Simulation summary

- Co<sub>5</sub>Fe [P-6m2, #187], (11-20) slab, 6.1 Å slab: DFT-PBEsol (remark: doubtful) spin polarisation of the electronic states near the Fermi level -69.06 %
- Co [Fm-3m]: DFT-PBE spin polarisation of the electronic states near the Fermi level -68.64 %, largest single-site spin moment (m<sub>max</sub>) 1.660 μB, unscreened plasma energy averaged over polarisation directions 7.412 eV, direction-averaged ρλ 4.575 10⁻¹⁶ Ω m²; vs observed: Co (P63/mmc): plasma energy = 3.97 eV (Drude fit by eye to infrared optical constants), product of resistivity and mean free path = 12.2 10⁻¹⁶ Ω m² (film, by Fuchs' model, Fuchs-Sondheimer fit of resistivity against thickness); Co (cubic close-packed (fcc), nanocrystalline, Fm-3m): ordered moment = 1.8 μB (film, 21.6 nm, for Co, 300 K, SQUID magnetometry)
- LiGd3Ag4 [Im-3m]: DFT-PBEsol spin polarisation of the electronic states near the Fermi level -47.49 %, largest single-site spin moment (m<sub>max</sub>) 6.895 μB
- iron (Fe), (001)-cut slab, approx. thickness 8 Å, Ni instead of the outermost Fe: DFT (LDA) spin polarisation of the electronic states near the Fermi level -2.88 %, largest single-site spin moment (m<sub>max</sub>) 2.189 μB
- Cu2CoSiS4 [I-42m], neutral Si-on-Cu antisite, 32-atom cell: DFT-PBE (remark: not the ground state) spin polarisation of the electronic states near the Fermi level -85.02 %, total magnetization of the cell 9 μB, largest single-site spin moment (m<sub>max</sub>) 1.811 μB
- AuNi<sub>7</sub> [Fm-3m, #225], Zn-on-Au substitution (Zn<sub>Au</sub>), sublattice concentration 1/4: DFT-r2SCAN (remark: doubtful) spin polarisation of the electronic states near the Fermi level -75.25 %, total magnetization of the cell 19.99 μB
- Ge<sub>3</sub>Mn<sub>8</sub>Ru<sub>4</sub>Si [P-43m, #215]: rev-vdW-DF2 (remark: doubtful: the average over energy may be far from the value at the Fermi level itself, and can even change the other way) spin polarisation of the electronic states near the Fermi level 72.04 %
- Co<sub>3</sub>Cu [Pm-3m, #221], (111) slab, 4.1 Å slab: PW91 (remark: doubtful) spin polarisation of the electronic states near the Fermi level -57.38 %